First-principles data

With PBE+D3(BJ), we obtain for PtTe (space group R-3m, rhombohedral) ((0001) plane strained biaxially by -1%) a density of electronic states g(E) within roughly 0.2 eV on either side of the Fermi level of 0.483 states/eV per atom, a Fermi-surface average of vF of 8.077 10⁵ m/s, a strain-induced change in total energy of 2.100 meV atom⁻¹ and a mean in-plane stress σ∥ (positive = tensile) of -1.505 GPa. With GGA-PBEsol, we obtain for InBSb2 (space group P3m1, trigonal) a mean atomic volume of 24.0 A^3/atom. With MACE-MPA-0 (machine-learned potential), we obtain for Li2ZnOSe (space group P4/mmm, tetragonal) (remark: without LO-TO splitting) an ω_max(Γ) of 497 cm^-1. With GGA-PBE, we obtain for Ta2TiSi6 (space group C222, orthorhombic) (uniaxial strain ε = -3% along [010]) a density of electronic states g(E) within roughly 0.2 eV on either side of the Fermi level of 0.227 states/eV per atom. Calculations on Sr2TiSnO6 (space group P4/m, tetragonal) with GGA-PBE yield a density ρ of 5.586 g/cc, a mean nearest-neighbor separation of 2.126 Å, a cell parameter a of 5.652 Å, a unit cell dimension c of 4.074 Å and an average of the 6 shortest interatomic distances from the Ti site of 1.991 Å. Measurements on Te (P3221) find a bulk modulus of 19.4 GPa (trigonal chain structure, high-pressure x-ray diffraction). Calculations on trigonal Te (space group P3221) with revPBE+D3(BJ) yield a bulk modulus K of 41 GPa. In the lab, Sb (R-3m) at ambient pressure shows a volume of 30.14 Å³/atom (diffraction). Calculations on rhombohedral Sb (space group R-3m) (at 6 GPa) with MACE-MPA-0 (machine-learned potential) (remark: doubtful) yield a mean atomic volume of 27.1 A^3/atom. With PW91, we obtain for K4CuCrS4 (space group I222, orthorhombic) a density of electronic states g(E) within roughly 0.2 eV on either side of the Fermi level of 0.502 states/eV per atom, a spin polarisation in the vicinity of the Fermi level of 100 % and a maximum atom-resolved spin moment of 2.731 μB.